Task: estimate the PBEsol result for HfMoSi (Pnma, no. 62).
Answer: volume per atom 16.2 Å³/atom

Q: What does SevenNet-0 (machine-learned potential) give for bronze-phase TiO2 (uniaxial strain ε = +2.4% along [010])?
A: The volume per atom is 12.3 Å³/atom.
In experiments on unstrained TiO2 (P42/mnm), the volume is 10.41 Å³/atom (diffraction).

Q: What does PET-OMAD-S (machine-learned potential) give for Cd4SSe2Te (P3m1, no. 156) ((0001)-plane biaxial strain: -1%)?
A: The volume per atom is 28.4 Å³/atom.

Task: estimate the PBEsol result for NaAgBr2 (P3m1, no. 156).
Answer: volume per atom 24.4 Å³/atom

Task: estimate the PBE result for HfZrRe2Si2 (P-62m).
Answer: average DOS within approximately ±0.4 eV of the Fermi level 0.262 states/eV per atom and E − E(Amm2 ordering) -0.546 meV/atom

Task: estimate the PBEsol result for Pb3Si3CGe5 (P3m1, no. 156).
Answer: average DOS within approximately ±0.4 eV of the Fermi level 0.190 states/eV per atom

Q: What does PBEsol give for Pb3SSeTe (P3m1, no. 156)?
A: The bulk modulus K is 52 GPa.

Q: What does PBEsol give for Hf2Ta3V2C7 (R3m, no. 160) ((0001)-plane biaxial strain: -1.2%)?
A: The a-axis lattice constant is 3.091 Å, the c lattice constant is 53.34 Å, the mass density is 12.25 g/cm^3, the average nearest-neighbour interatomic distance is 2.170 Å, the smallest first-neighbour distance of hafnium is 2.235 Å and the maximum first-shell Hf–neighbour separation r_max is 2.272 Å.

Task: estimate the PBEsol result for BaSrHf2O6 (P4/mmm, no. 123) ((001)-plane biaxial strain: -2%) (remark: doubtful).
Answer: hole conductivity effective mass (directional harmonic mean) 1.237 m0

Q: What does PBEsol give for MgTiGeO5 (Amm2, no. 38) ((010)-plane biaxial strain: -1.2%) (remark: doubtful)?
A: The hole conductivity effective mass (directional harmonic mean) is 1.076 m0.

Q: What does CHGNet 0.3.0 (machine-learned potential) give for RbCuMnS2 (I-4m2, no. 119)?
A: The volume per atom is 22.1 Å³/atom.

Q: What does rev-vdW-DF2 give for W2Mo2SeTe7 (P3m1, no. 156) ((0001)-plane biaxial strain: -1%)?
A: The calculated lowest direct band-gap energy E_dir is 0.761 eV.

Q: What does MACE-MPA-0 (machine-learned potential) give for TaNbSe5 (Cm, no. 8) (remark: without LO-TO splitting)?
A: The highest Γ-point phonon frequency is 258 cm-1.

Task: estimate the PBE result for Sn2Ge2TeO (P4mm, no. 99).
Answer: enthalpy of formation -0.01 eV/atom

Q: What does revPBE give for VAlB4 (Pmmm) (on the lattice of TaAlB4)?
A: The average DOS within approximately ±0.2 eV of the Fermi level is 0.389 states/eV per atom.

Q: What does PBEsol give for ordered Cd0.5Zn0.5O (P3m1, no. 156) (-1.5% biaxial strain parallel to (0001), zero out-of-plane strain)?
A: The strain energy per atom is 5.128 meV/atom and the half-trace of the in-plane stress tensor (compression negative) is -3.772 GPa.

Q: What does PBE give for BiTaO4 (Cmmm)?
A: The enthalpy of formation is -2.08 eV/atom.

Task: estimate the PBE+D4 result for 15R-ZnS (R3m).
Answer: volume per atom 19.6 Å³/atom
In experiments on it, the volume is 19.85 Å³/atom (15-layer polytype, diffraction).

Task: estimate the PBE+D3 result for SnSe2 (P42/mnm, no. 136).
Answer: volume per atom 28.1 Å³/atom
When SnSe2 (P-3m1) is measured, the volume is 25.74 Å³/atom (diffraction).

Q: What does PBE give for Pb6SnS7 (R-3m, no. 166) (under 4.5 GPa pressure)?
A: The a-axis lattice constant is 4.130 Å, the c lattice constant is 70.84 Å, the mass density is 7.553 g/cm^3, the average nearest-neighbour interatomic distance is 2.914 Å, the smallest first-neighbour distance of lead is 2.927 Å and the maximum first-shell Pb–neighbour separation r_max is 2.936 Å.

Q: What does r²SCAN give for Ba4InNbO8 (C2/m, no. 12) ((100)-plane biaxial strain: +2%)?
A: The maximum first-shell In–neighbour separation r_max is 2.288 Å and the strain perpendicular to the (100) plane is -1.539 %.

Task: estimate the PET-OMAD-S+D3(BJ) (machine-learned potential) result for Sc2Au2O3Se3 (C2, no. 5) (uniaxial strain ε = -1% along [100]).
Answer: strain energy per atom 0.821 meV/atom and uniaxial stress (+ tensile, − compressive) -1.508 GPa

Q: What does PBE+D3(BJ) give for Ga2TeSe (R3m) (-2% biaxial strain in the (0001) plane)?
A: The a-axis lattice constant is 3.859 Å, the c lattice constant is 24.61 Å, the mass density is 5.429 g/cm^3, the average nearest-neighbour interatomic distance is 2.500 Å, the smallest first-neighbour distance of tellurium is 2.619 Å and the maximum first-shell Te–neighbour separation r_max is 2.619 Å.

Q: What does LDA give for InAlSb2 (P3m1) (-1% biaxial strain in the (0001) plane)?
A: The calculated lowest direct band-gap energy E_dir is 0.346 eV.

Q: What does PBE give for Ba2SrNb3O9 (P-3m1, no. 164)?
A: The mass density is 6.273 g/cm^3, the average nearest-neighbour interatomic distance is 2.220 Å, the a-axis lattice constant is 5.810 Å, the c lattice constant is 7.108 Å and the mean Nb-site bond distance (CN = 6) is 2.054 Å.

Task: estimate the PBEsol result for ordered MgTe0.25Se0.75 (P-43m, no. 215).
Answer: enthalpy of formation -1.10 eV/atom

Q: What does r²SCAN+D3(BJ) give for ordered MoS0.25Se1.75 (P3m1, no. 156)?
A: The calculated lowest direct band-gap energy E_dir is 1.005 eV.

Task: estimate the LDA result for Ge2Al2Te5 (P-3m1, no. 164) (remark: doubtful).
Answer: average DOS within approximately ±0.2 eV of the Fermi level 0.145 states/eV per atom

Q: What does PBE give for K2Au4CdS4 (Ibam)?
A: The volume per atom is 26.0 Å³/atom.
As measured, K2Au4CdS4 (Ibam) has a volume of 24.60 Å³/atom (diffraction).

Task: estimate the LDA result for GeAl2Te4 (R-3m) (remark: doubtful: it includes the strain energy of another functional's geometry).
Answer: enthalpy of formation -0.07 eV/atom

Task: estimate the r²SCAN result for CaZn2Sb2 (P-3m1) (at 0.5 GPa).
Answer: change in cell volume -0.971 %

Q: What does PBEsol give for Sr3ZrTiRuO9 (P3m1) (-2.4% uniaxial strain along [0001], other dimensions held)?
A: The calculated energy band gap is 0.00 eV.